DFT results

With AM05, we obtain for a L12-ordered Au3Ag(111) slab (4.7 Å film) (remark: doubtful: it includes the strain energy of another functional's geometry) a surface formation energy of 1.15 J m⁻².
Calculations on Cd3ZnTe2Se2 in #35 with DFT-PBEsol yield a bulk modulus of 49 GPa.
Calculations on a Ga3AlN2P2(010) slab in #8 (7.0 Å film) with r2SCAN+D3(BJ) yield an ionization energy of 5.63 eV.
With MACE-MPA-0 (machine-learned potential), we obtain for a TiHfCN(11-20) slab in #160 (6.3 Å film) a surface formation energy of 2.90 J m⁻².
With revPBE, we obtain for a CoPt2Cu(110) slab in #47 (8.6 Å film) a net spin moment of 0.65 μB per atom.
Calculations on ordered Cs0.25Rb0.75Cl in #229 with MACE-MPA-0 (machine-learned potential) yield a cell volume per atom of 33.4 Å³/atom.
With DFT (r2SCAN), we obtain for a neutral As-on-Ga antisite in In3Ga3PAs5 in R3 (24-atom cell, from the pure elements) (remark: doubtful: it includes the strain energy of another functional's geometry) an E_f of 2.10 eV.
With DFT-PBEsol, we obtain for Cu2GaBi in #187 a minimum optical phonon frequency ω_min at the Γ point (imaginary modes negative) of 104.6 1/cm.
Calculations on a neutral Zn-site vacancy (V_Zn) (site 1 of 3) in 9R-ZnS (24-atom cell, S-rich) with SevenNet-0 (machine-learned potential) yield an E_f of 1.80 eV.
With DFT (LDA), we obtain for Li3Mo2AlO6 in C2/m a minimum interatomic distance of 1.909 angstrom.
Calculations on neutral interstitial S (S_i) in ordered Zr0.5Ti0.5S2 in #164 (24-atom cell) with DFT (LDA) (remark: doubtful) yield a total magnetization of the cell of 0.218 μB and a maximum spin magnetic moment on a single atom of 0.024 μB.
With DFT (r2SCAN), we obtain for W3GeSi5 in Cm a mean density of states in a window of roughly ±0.4 eV centred on EF of 0.110 states/eV per atom.
With DFT-PBEsol, we obtain for a neutral S-site vacancy (V_S) in defect chalcopyrite ZnGa2S4 (35-atom cell, from the pure elements) an E_f of 2.66 eV.
Experiment gives Ga0.5Al0.5N (alloy, P63mc) an electronic permittivity of 4.4 (film, in the basal plane, infrared ellipsometry). Calculations on ordered Ga0.5Al0.5N in #166 with DFT-PBEsol yield a relative permittivity εr (electronic contribution, averaged over directions) of 6.378.
With DFT-PBEsol, we obtain for Ruddlesden-Popper Sr2ZrO4 in #139 a cell volume per atom of 15.3 Å³/atom.
Experiment gives MgS (Fm-3m) a formation enthalpy of -351.6 kJ/mol (298 K). With DFT-PBE, we obtain for niningerite (MgS) an E_f of -1.45 eV per atom.
Calculations on an ultrathin sheet of H2CdO2 in #164 (1 layer) with HSE06@PBE yield a CBM depth below vacuum of 1.90 eV.
With LDA+U, we obtain for substitutional Li on the Be site (Li_Be) in BeZnO2 in #156 (1 in 9) (remark: doubtful) a total magnetization of the cell of 0.315 μB and a maximum spin magnetic moment on a single atom of 0.053 μB.
With DFT (r2SCAN), we obtain for a gamma''-FeN(110) slab (8.9 Å film) (remark: doubtful) a work function φ of 4.91 eV.
With DFT-PBE, we obtain for the (110) surface of RbKCl2 in P4/mmm (13.1 Å film) an ionization energy of 6.06 eV.
Calculations on the (010) surface of HfSnO4 in Cmmm (6.8 Å film) with PET-OMat-S (machine-learned potential) yield a surface formation energy of 0.94 J m⁻².
With DFT-PBE, we obtain for ZrSn2GeO8 in #82 an E_f of -1.96 eV per atom.
Calculations on the neutral Li interstitial (Li_i) in TaTi2SnSe8 in #10 (24-atom cell) with DFT (r2SCAN) yield a mean density of states in a window of roughly ±0.4 eV centred on EF of 0.339 states/eV per atom.
Calculations on an ultrathin sheet of GaTeCl in #58 (1 layer) with PBE+D3(BJ) yield a mean nearest-neighbour distance of 2.346 angstrom, a z_max − z_min of the atomic positions of 5.243 angstrom, a unit-cell parameter a of 4.114 angstrom and a b-axis lattice constant of 5.777 angstrom.